DFT results

HSEsol run on Fe₂Sb₂O₇ (C2/m, #12) (remark: not the ground state) finished: max. atomic spin moment ms = 3.704 μ_B
r2SCAN meta-GGA run on NaIrF₆ (R3̄, #148), -1.5% [11̄00] uniaxial strain (remark: doubtful: the cells may be in different spin or electronic states, so their differences needn't come from the stated change) finished: max. atomic spin moment ms = 1.066 μ_B, E(ε) − E(0) = -10.73 meV per atom
PBEsol+SOC run on Rb2VCl3F (Immm), +2.4% uniaxial strain along [001] (remark: not the ground state) finished: max. atomic spin moment ms = 2.619 μ_B, maximum on-site orbital magnetic moment (absolute value) = 0.050 μ_B
PBE0 run on K₂NiBr₅ (I4mm, #107) finished: max. atomic spin moment ms = 1.052 μ_B
HSE06 hybrid DFT run on Ni4SnSiO8 (F-43m), at 2 GPa finished: max. atomic spin moment ms = 1.731 μ_B
r2SCAN meta-GGA run on CuNbVO₆ (P1, #1) finished: max. atomic spin moment ms = 0.640 μ_B
HSE06 hybrid DFT run on K₂CoF₂Br₂ (C2/m, #12) finished: max. atomic spin moment ms = 2.630 μ_B
B1WC run on OsHBr₆ (C2/m, #12), at 2 GPa finished: max. atomic spin moment ms = 1.794 μ_B
r2SCAN meta-GGA run on Zn5NiO6 (C2/m), +1.5% shear strain between [100] and [010] finished: max. atomic spin moment ms = 1.659 μ_B, E(ε) − E(0) = 0.546 meV per atom, shearing stress = 1.213 GPa
MS0 run on SrMn₂As₂ (P3̄m1, #164), same cell size and shape as SrMn₂P₂ finished: max. atomic spin moment ms = 3.071 μ_B [experimental value: unstrained SrMn2As2 (trigonal CaAl2Si2-type, P-3m1): ordered moment = 3.6 μB (for Mn, neutron diffraction)]
WC run on rhombohedral La₂MnNiO₆ finished: max. atomic spin moment ms = 2.688 μ_B [experimental value: La2MnNiO6 (double perovskite): ordered moment = 3 μB (ceramic, for Mn, neutron diffraction)]
DFT (PBEsol) run on AgMnInS₃ (P1, #1) finished: max. atomic spin moment ms = 3.956 μ_B